First-principles data

[HISS+SOC] KInS (space group P2₁/m), +3% (001) biaxial strain: calculated smallest direct gap = 2.081 eV
[HSE] Hf₃ZrTi₂Au₃Cu₃ (space group Cmm2), [001] axis strained by +2.4%, remaining dimensions unchanged: D(E) averaged from about 0.4 eV below to about 0.4 eV above E_F = 0.438 states/eV per atom, E(ε) − E(0) = 6.106 meV per atom, stress along the uniaxial loading direction (positive for tension) = 4.484 GPa
[PET-OMat-S (machine-learned potential)] GeSn₂Te₃ (space group P3̄m1): wavenumber of the lowest-lying optical phonon at the Brillouin zone centre (negative if imaginary) = -56.68 cm⁻¹
[rev-vdW-DF2] Ti2IClBr4 (space group Pm): V/N = 29.0 Å^3/atom
[DFT-LDA] LaHgAsO (space group P4/nmm): V/N = 19.6 Å^3/atom
[GGA-PBEsol] wurtzite InN (space group P63mc) (remark: without LO-TO splitting): maximum zone-center phonon frequency (no LO-TO splitting) = 562 cm⁻¹ [measured: InN (F-43m): highest zone-centre phonon 457 cm⁻¹ (film, Raman scattering)]
[HSE] SnSe₂ (space group I4̄2d): calculated band-gap energy = 2.21 eV [measured: SnSe2 (phase not stated): band gap 1.0 eV (single crystal, indirect)]
[HSE06+D3] 2H-CrS₂, strained +5.4% in shear between [112̄0] and [0001]: calculated smallest direct gap = 1.417 eV, E(ε) − E(0) = 0.508 meV per atom, shear stress = 0.135 GPa
[HSEsol] Ti₂RuPdGa₂ (space group P6̄m2), at p = 12 GPa: V/N = 13.6 Å^3/atom
[r²SCAN] Fr₂MoOI₅ (space group I4mm), [110] axis strained uniaxially by -1.5% (remark: not the ground state): net spin moment = 0.11 μ_B/atom
[r²SCAN] wurtzite-stannite Cu₂ZnSnSe₄: ΔH_f = -0.46 eV/atom [measured: Cu2ZnSnSe4 (I-4): formation enthalpy -392 kJ/mol, or -0.5079 eV/atom (calorimetry of direct synthesis from the elements)]
[OFR2] PtRhB₂ (space group I4̄m2), at p = 3 GPa: calculated band-gap energy = 0.00 eV